r²SCAN gives RbN3 [C2/m] a formation energy of -0.17 eV/atom. Experimentally, RbN3 (I4/mcm) has a formation enthalpy of -0.4184 kJ/mol (298 K, tabulated standard enthalpy of formation).